DFT results

Calculations on SiZrCN in R3m, rhombohedral with OFR2 yield a formation energy of -0.5 eV per atom.
With PET-OMat-S (machine-learned potential), we obtain for Nb2MoZn in P4/mmm (-2.25% uniaxial strain along [110]) (remark: without LO-TO splitting) a highest zone-center phonon of 239 cm⁻¹.
With DFT-LDA, we obtain for Ta$_2$SbAsO$_{10}$ in P$\bar{4}$, tetragonal (remark: doubtful) a hole mass (harmonic mean over directions) of 2.810 m_e.
With DFT-LDA, we obtain for MoTaO4 in P-421m (remark: doubtful: it includes the strain energy of another functional's geometry) a formation energy of -2.7 eV per atom.
With HSE06 hybrid DFT, we obtain for Fr$_3$CsBr$_4$Cl$_4$ in Amm2, orthorhombic a transverse speed of sound in a polycrystal of 0.858 km/s and an elastic Debye temperature of 80.08 K.
Calculations on tricalcium diarsenide in P$\bar{3}$m1, trigonal with PBEsol+D3 (remark: doubtful: it includes the strain energy of another functional's geometry) yield a formation energy of -1.3 eV per atom.
With QSGW, we obtain for YAlN$_2$ in P3m1, trigonal (uniaxially strained by -3% along [1$\bar{1}$00]) a calculated band gap of 3.4 eV.
With PET-MAD-S 1.6 (machine-learned potential), we obtain for Al$_3$GaP$_2$Sb$_2$ in Pm, monoclinic a formation energy of -0.4 eV per atom.
With GFN1-xTB (tight binding), we obtain for SnSi$_4$Ge$_2$C in Cm, monoclinic ((001) in-plane biaxial strain of -4.5%) an energy relative to the unstrained cell of 27.50 meV/atom and a mean in-plane stress, positive in tension of -4.768 GPa.
With DD-RSH-CAM, we obtain for triclinic Ga4 S1 Se1 Te4 in P1 a calculated band gap of 2.3 eV.
With PET-OMat-S (machine-learned potential), we obtain for inverse Heusler Fe$_2$CoSi ((001) in-plane biaxial strain of +1.5%) (remark: without LO-TO splitting) a highest zone-center phonon of 315 cm⁻¹.
With DFT (PBEsol), we obtain for EuSrSb$_2$As$_2$ in Pm, monoclinic a formation energy of -0.8 eV per atom.
With HSE06 hybrid DFT, we obtain for AlB3N4 in P-43m (-3% uniaxial strain along [111]) a calculated band gap of 4.8 eV.
Calculations on TiOsTe in F$\bar{4}$3m, cubic with r2SCAN meta-GGA yield a volume of 19 Å³ per atom.
Calculations on gallium mononitride with HSE12 yield a calculated band gap of 3.6 eV. In experiments on GaN (P63mc), the band gap is 3.5 eV (wurtzite).
Calculations on K$_2$AgSb in Cmcm, orthorhombic (uniaxially strained by -1.5% along [100]) with r2SCAN meta-GGA yield a static dielectric constant of 11.